Calculated properties

With r2SCAN, we obtain for NiInSn2 in P-6m2, #187 a mass density of 7.611 g cm⁻³, an average nearest-neighbor distance ⟨d_NN⟩ of 2.676 Å, a unit cell dimension a of 4.237 Å, a c-axis lattice parameter of 11.53 Å and an average distance from the Ni site to its 8 nearest neighbors of 2.655 Å.

When LaCuOTe (P4/nmm) is measured, a = 4.181, c = 9.342 Å (Rietveld refinement of powder diffraction). Calculations on LaCuOTe in P4/nmm with PBEsol yield a mass density of 7.325 g cm⁻³, an average nearest-neighbor distance ⟨d_NN⟩ of 2.501 Å, a unit cell dimension a of 4.135 Å, a c-axis lattice parameter of 9.177 Å and an average distance from the Te site to its 4 nearest neighbors of 2.623 Å.

Measurements on V2O5 (rhombic, Pmmn) find a density of 3.357 g/cm³ (291 K). With PBEsol, we obtain for V2O5 in Cmmm a mass density of 3.817 g cm⁻³, an average nearest-neighbor distance ⟨d_NN⟩ of 1.805 Å, a unit cell dimension a of 3.615 Å, a b-axis length of 12.13 Å, a c-axis lattice parameter of 3.610 Å and an average distance from the V site to its 6 nearest neighbors of 1.866 Å.

Calculations on ZnS3 in P-4m2, #115 with PBEsol yield a mass density of 3.876 g cm⁻³, an average nearest-neighbor distance ⟨d_NN⟩ of 2.338 Å, a unit cell dimension a of 4.405 Å, a c-axis lattice parameter of 3.568 Å and an average distance from the Zn site to its 6 nearest neighbors of 2.748 Å.

With r2SCAN, we obtain for Mo3C in Pnma a mass density of 9.690 g cm⁻³, an average nearest-neighbor distance ⟨d_NN⟩ of 2.180 Å, a unit cell dimension a of 5.582 Å, a b-axis length of 7.418 Å, a c-axis lattice parameter of 4.964 Å and an average distance from the Mo site to its 2 nearest neighbors of 2.207 Å.

With PBE, we obtain for Au2TiMoO6 in P4/mmm, #123 a mass density of 8.692 g cm⁻³, an average nearest-neighbor distance ⟨d_NN⟩ of 2.068 Å, a unit cell dimension a of 3.916 Å, a c-axis lattice parameter of 7.894 Å and an average distance from the Au site to its 4 nearest neighbors of 2.600 Å.

With PBEsol, we obtain for ScMg3 in Pm-3m, #221 a mass density of 2.178 g cm⁻³, an average nearest-neighbor distance ⟨d_NN⟩ of 3.167 Å, a unit cell dimension a of 4.479 Å and an average distance from the Mg site to its 12 nearest neighbors of 3.167 Å.

Calculations on In2CO3 in P6_3/mcm, #193 with r2SCAN yield a mass density of 5.071 g cm⁻³, an average nearest-neighbor distance ⟨d_NN⟩ of 1.804 Å, a unit cell dimension a of 5.376 Å, a c-axis lattice parameter of 7.579 Å and an average distance from the In site to its 6 nearest neighbors of 2.817 Å.